Calculated properties

According to HSE06, PdRuSi2Te2 [P21/c] has a calculated Eg (direct) of 0.35 eV. According to HSE06, SrAu2O4 [P4_2/mmc] has a calculated Eg (direct) of 3.11 eV. According to r2SCAN, scheelite-type AgTcO4 has a calculated Eg (direct) of 1.89 eV. According to HSE06, Rb2MgSe2 [Ibam] has a calculated Eg (direct) of 3.51 eV and a calculated E_gap with SO coupling of 3.22 eV. According to HSE06, Ba3In2O6 [I4/mmm] has a calculated Eg (direct) of 2.84 eV. According to r2SCAN, BaTa2O6 [P4/m] has a calculated Eg (direct) of 3.41 eV. Experimentally, BaTa2O6 (tetragonal, P4/mbm) has a band gap of 3.8 eV. According to HSE06, La2ZnO4 [I4/mmm] has a calculated Eg (direct) of 2.99 eV. According to HSE06, Pb4O7 [P-1] has a calculated Eg (direct) of 2.14 eV and a ρ of 7.91 g/cm³. According to HSE06, TiSiO4 [F-43m] has a calculated Eg (direct) of 6.10 eV. According to HSE06, MgGa2O4 [P4122] has a calculated Eg (direct) of 4.86 eV. According to PBE0, β-NaFeO2-type LiInS2 has a calculated Eg (direct) of 4.03 eV, a ρ of 3.38 g/cm³ and a ΔE vs. competing phases of -80 meV atom⁻¹. As measured, it has a band gap of 3.56 eV (295 K, optical transmittance) and a density of 3.54 g/cm³ (orthorhombic). At the HSE06 level, PbCdTeO6 [P312] shows a calculated Eg (direct) of 2.59 eV and a calculated E_gap with SO coupling of 2.18 eV. According to HSE06, HfGeO4 [I41/amd] has a calculated Eg (direct) of 6.26 eV and a calculated E_gap with SO coupling of 6.26 eV. According to HSE06, CaMg(O2)2 [C2] has a calculated Eg (direct) of 5.17 eV. At the HSE06 level, Cs3Ga2AlTe6 [I-4m2] shows a calculated Eg (direct) of 1.48 eV. At the r2SCAN level, TiWCo2Ge2 [I-42d] shows a calculated Eg (direct) of 1.17 eV.